Calculated properties

[HSE06@PBE] zinc(II) oxide (ZnO) in F4̄3m, #216, neutral V_O center, supercell size: 32 atoms: calculated maximum gap around the Fermi energy = 2.591 eV, calculated HOMO-LUMO gap = 2.591 eV [lab value: undoped ZnO (zinc blende, F-43m): band gap = 3.27 eV]
[PBE0@PBE] Ge₂Si₃O₁₀ in C2, #5, neutral V_Si center (site 1 of 2), supercell size: 30 atoms: calculated maximum gap around the Fermi energy = 5.865 eV, calculated HOMO-LUMO gap = 5.865 eV
[RPBE] AlBN₂ in Cm, #8, neutral V_Al center (5-fold site), -0.5% biaxial strain in the (001) plane of the ordered structure, 32-atom supercell: calculated maximum gap around the Fermi energy = 2.241 eV, calculated HOMO-LUMO gap = 0.320 eV
[RPBE] SrBiO₂Cl in Cmcm, #63, Se_Cl center, 25% Se doping: calculated maximum gap around the Fermi energy = 2.851 eV, calculated HOMO-LUMO gap = 0.297 eV [lab value: undoped SrBiO2Cl (Cmcm): band gap = 3.5 eV (powder)]
[HSE06] In2PAs in P3m1: calculated maximum gap around the Fermi energy = 0.912 eV, calculated HOMO-LUMO gap = 0.912 eV
[HSE06] Al4P3As in I-42m, Sn substituting for As, under -0.5% of biaxial strain in the (001) plane, 1 in 4: calculated maximum gap around the Fermi energy = 0.436 eV, calculated HOMO-LUMO gap = 0.000 eV, largest local magnetic moment (spin contribution) = 0.403 μ_B
[RPBE] Ba2ScSbO6 in P4/mmm (remark: doubtful: the k-points may have missed a band edge, or a crossing of bands): calculated maximum gap around the Fermi energy = 0.454 eV [lab value: Ba2ScSbO6 (Fm-3m): band gap = 4.2 eV (powder, diffuse reflectance)]
[revTPSS] tetragonal silicon(IV) sulfide in I4̄2d, #122, neutral S_Si center, supercell size: 24 atoms: calculated maximum gap around the Fermi energy = 1.043 eV, calculated HOMO-LUMO gap = 1.043 eV